Calculated properties

MoNbCSn (space group P-3m1, no. 164) was studied in GGA-PBEsol (remark: without LO-TO splitting), where its highest zone-center phonon frequency equals 657 cm-1.
Within GGA-PBEsol, RhBiS (space group P2_13, no. 198) (remark: without LO-TO splitting) is found to have a highest zone-center phonon frequency of 311 cm-1.
Al4SiC4 (space group P63mc) (+1% uniaxial strain along [1-100]) was studied in GGA-PBEsol (remark: without LO-TO splitting), where its highest zone-center phonon frequency equals 889 cm-1.
Within GGA-PBEsol, Ag2Zn (space group I4/mmm, no. 139) (biaxial ε∥ = -1.2%, (100) plane) (remark: without LO-TO splitting) is found to have a highest zone-center phonon frequency of 178 cm-1.
In3Al2P4Sb (space group Imm2, no. 44) (-0.8% axial strain in the [100] direction) was studied in GGA-PBEsol (remark: without LO-TO splitting), where its highest zone-center phonon frequency equals 404 cm-1.
Within PET-MAD-S 1.6 (machine-learned potential), A15 V3Sn (space group Pm-3n, no. 223) (-1.5% axial strain in the [110] direction) (remark: without LO-TO splitting) is found to have a highest zone-center phonon frequency of 267 cm-1.
Na2GeN2 (space group I4/mmm) (-1.5% biaxial strain in the (100) plane) was studied in HSEsol (remark: without LO-TO splitting), where its highest zone-center phonon frequency equals 1028 cm-1.
When CrSi2 (P6422) at ambient pressure is measured, the highest zone-centre phonon is 456 cm⁻¹ (single crystal, 295 K, circularly polarised Raman). Within GGA-PBEsol, hexagonal chromium disilicide (pressure: 15 GPa) (remark: without LO-TO splitting) is found to have a highest zone-center phonon frequency of 529 cm-1.
Within vdW-DF3-opt2, TlF (thallium fluoride) (space group P4/nmm, no. 129) (pressure: 0.5 GPa) (remark: without LO-TO splitting) is found to have a highest zone-center phonon frequency of 207 cm-1.
Within r²SCAN, RbKLi2Se2 (space group P4mm, no. 99) (biaxial ε∥ = +3%, (110) plane) (remark: without LO-TO splitting) is found to have a highest zone-center phonon frequency of 355 cm-1.
Within GGA-PBEsol, CsGeSb (space group P3m1, no. 156) (remark: without LO-TO splitting) is found to have a highest zone-center phonon frequency of 204 cm-1.
Within PET-OMAD-S (machine-learned potential), K2AuBr2Cl2 (space group Cmmm) (-1.5% biaxial strain in the (001) plane) (remark: without LO-TO splitting) is found to have a highest zone-center phonon frequency of 280 cm-1.